DFT results

| Formula | Symmetry | Method | Isotropically averaged electron mobility μe at 300 K [cm²/Vs] | μn (∥ strain plane, avg., 300 K) [cm²/Vs] | Electron drift mobility at 300 K, perpendicular to the strain plane [cm²/Vs] | μp at 300 K (isotropic average) [cm²/Vs] | Mean μp within the strained plane at T = 300 K [cm²/Vs] | Hole mobility μ⊥ at 300 K (perpendicular to the strain plane) [cm²/Vs] | observed |
|---|---|---|---|---|---|---|---|---|---|
| zinc-blende GaAs | F-43m | PBEsol on HSE06 bands+SOC | 9045 | 9045 | 9045 | 404.6 | 404.6 | 404.6 | electron mobility 8500 cm²/(V s) (ZnS type), hole mobility 400 cm²/(V s) (300 K, handbook's upper value for pure samples) |